Formula & Symmetry & Case & Functional & Remark & net magnetization [μB/atom] & expt. \\
\hline
Y2FeGa6 & - & thin film exposing the (111) face, about 15 Å thick (on the ordered crystal's own axes) & SOGGA & doubtful & 0.08 & - \\
CoPtPdNi(100) slab & #119 & 7.5 Å film & SOGGA & - & 0.89 & - \\
Ag2CrGaF8 & Cmmm & - & PBEsol & - & 0.25 & - \\
ZrCr5MoP4 & #38 & - & v2-sregTM & - & 0.28 & - \\
Sr2Ru3O8 & C2/m & (110) surface, 10.8 Å film & r2SCAN & - & 0.31 & - \\
Ti2VSi2(100) slab & #127 & 12.9 Å film & LDA & - & 0.07 & - \\
MgSc2Mn & #123 & - & LDA+SOC & - & 0.18 & - \\
AgMnSe2(11-20) slab & #160 & 5.5 Å film & HISS & not the ground state & 1.00 & - \\
NbMn2S6 & #12 & - & r2SCAN+D3(BJ) & - & 0.58 & - \\
KRhF6 & #148 & - & PBEsol & - & 0.25 & - \\
NiCu & C2/m & (001) surface, 12.7 Å film & vdW-DF-cx & - & 0.12 & - \\
FeCoPdNi & #99 & - & r2SCAN & - & 1.49 & Fe0.25Co0.25Ni0.25Pd0.25 (alloy, Fm-3m): saturation moment per atom 1.458 μB (50 K, isothermal magnetization curve) \\
Ni5Al & #189 & - & HISS & - & 0.50 & - \\
Sr2Ni3 & - & thin film exposing the (100) face, about 8 Å thick, with Eu for the outermost Sr & HSE06 & - & 1.65 & - \\
La3CoGa3Ge2(10-10) slab & #189 & 6.2 Å film & HSE06 & - & 0.12 & - \\
Cs2MnBr6 & - & thin film exposing the (111) face, about 12 Å thick (on the ordered crystal's own axes), with Tl for the outermost Cs & LDA+U & - & 0.33 & - \\
TiCr2MnO8 & #8 & - & PBEsol & - & 0.58 & - \\
NdAlH6 & #166 & - & SCAN+rVV10 & - & 0.38 & - \\
GdPt2In & - & (10-10) film, about 8 Å thick, with La for the outermost Gd & r2SCAN & - & 0.90 & - \\
HfZrV2Se8 & C2/m & sheet, 2 layers & HSE06+D3(BJ) & - & 0.20 & - \\
Cr2Rh3Pt4 & #12 & - & r2SCAN+rVV10 & not the ground state; doubtful & 0.41 & - \\
Mn5Al(100) slab & #65 & 3.9 Å film & HSEsol & - & 3.16 & - \\
MnCoGa & I4mm & - & HSE12 & - & 1.77 & - \\
Mn2ZnC & P63/mmc & (10-10) surface, 9.7 Å film & PBEsol & - & 0.93 & - \\